| crystal | symmetry | system | method | remark | highest zone-center phonon [cm⁻¹] | measured |
|---|---|---|---|---|---|---|
| α-tungsten silicide | - | -3.6% strain along [001], no Poisson relaxation | PET-MAD-S 1.6 (machine-learned potential) | without LO-TO splitting | 501 | WSi2 (I4/mmm): highest zone-centre phonon = 450 cm⁻¹ (film, Raman scattering) |
| tetragonal WReO$_6$ | P4/mbm | - | PET-OMAD-S (machine-learned potential) | without LO-TO splitting | 1019 | - |
| HfSSe | - | two-dimensional (2D) nanosheet, +0.75% in-plane biaxial strain | LDA | without LO-TO splitting | 309 | - |
| trigonal InScN$_2$ | P3m1 | at the lattice parameters of InGaN$_2$ | PBEsol | without LO-TO splitting | 650 | - |
| Ta3W2Ru5 | P4/mmm | - | MACE-MPA-0 (machine-learned potential) | without LO-TO splitting | 157 | - |
| TaFeSb | F-43m | on the lattice of VFeSb | r2SCAN | without LO-TO splitting | 317 | - |
| monoclinic GeSi$_5$ | P2/m | - | GFN1-xTB (tight binding) | without LO-TO splitting | 446 | - |
| tetragonal AuCuSb | P4/nmm | - | MACE-MPA-0 (machine-learned potential) | doubtful: it relaxed to a cell whose proportions differ from the given one's by over 8%; without LO-TO splitting | 137 | - |
| rhombohedral Pb$_2$SSe | R$\bar{3}$m | ε$_{biax}$ = +3% in the (11$\bar{2}$0) plane | PBEsol | without LO-TO splitting | 186 | - |
| AsSbSeTe$_2$ | - | two-dimensional (2D) nanosheet, +1.5% in-plane biaxial strain | PBE | without LO-TO splitting | 192 | - |
| KAlNb2O6 | P4/mmm | - | MACE-MPA-0 (machine-learned potential) | without LO-TO splitting | 619 | - |
| hexagonal HfMoN$_2$ | P$\bar{6}$m2 | external pressure of 12 GPa | PBEsol | without LO-TO splitting | 596 | - |
| monoclinic SnGeBi$_4$S$_8$ | C2/m | - | LDA | without LO-TO splitting | 266 | - |
| tetragonal ThAu$_2$Al$_2$ | P4/nmm | ε$_{biax}$ = -1.5% in the (110) plane | r2SCAN | without LO-TO splitting | 349 | - |
| hexagonal Pt$_6$Ge$_2$Si | P$\bar{6}$ | - | PBEsol | without LO-TO splitting | 363 | - |
| cubic lithium lead triiodide | Pm$\bar{3}$m | - | PBE | without LO-TO splitting | 71 | - |
| tetragonal Fe$_2$CoNi$_2$ | I4mm | - | MEAM (force field) | without LO-TO splitting | 302 | - |
| MgAl4GeN6 | Cm | - | PET-OMAD-S (machine-learned potential) | without LO-TO splitting | 775 | - |
| orthorhombic CdZnSeTe | Pmm2 | ε$_{biax}$ = -1% in the (001) plane | PET-MAD-S 1.6 (machine-learned potential) | without LO-TO splitting | 186 | - |
| CuPt-ordered GaAlAs$_2$ | R3m | external pressure of 1.5 GPa | GFN1-xTB (tight binding) | without LO-TO splitting | 337 | - |
| orthorhombic SnSSe | I2$_1$2$_1$2$_1$ | - | PBE+D3(BJ) | without LO-TO splitting | 324 | - |
| BaCaZrTiO6 | F-43m | - | rigid-ion Morse (force field) | without LO-TO splitting | 919 | - |
| PdIn | Pm-3m | - | PBE | without LO-TO splitting | 132 | - |
| tetragonal GaInB$_2$N$_4$ | P4/mmm | - | PET-MAD-S 1.6 (machine-learned potential) | without LO-TO splitting | 860 | - |
| CaF2-type cobalt disilicide | - | +2% biaxial strain in (001), no Poisson relaxation | RPBE | without LO-TO splitting | 315 | - |
| orthorhombic NiPdSn$_8$ | C222 | - | SevenNet-l3i5 (machine-learned potential) | without LO-TO splitting | 129 | - |
| cubic lanthanum aluminum oxide | Pm$\bar{3}$m | -4.5% [111] uniaxial strain | PBEsol | without LO-TO splitting | 729 | - |
| Cd3MgTe2Se2 | Pm | - | PET-OMAD-S (machine-learned potential) | without LO-TO splitting | 284 | - |
| monoclinic HfZrSi$_4$ | P2/c | - | MACE-MPA-0 (machine-learned potential) | without LO-TO splitting | 291 | - |
| Ge$_2$SSe | - | two-dimensional (2D) nanosheet, -1% in-plane biaxial strain | r2SCAN | doubtful: it relaxed to a cell whose proportions differ from the given one's by over 8%; without LO-TO splitting | 344 | - |
| rhombohedral In$_3$AlO$_6$ | R3 | - | PBEsol | without LO-TO splitting | 627 | - |
| tetragonal CoNiAl$_2$ | P4/mmm | external pressure of 12 GPa | MEAM (force field) | doubtful: it relaxed to a cell whose proportions differ from the given one's by over 8%; without LO-TO splitting | 483 | - |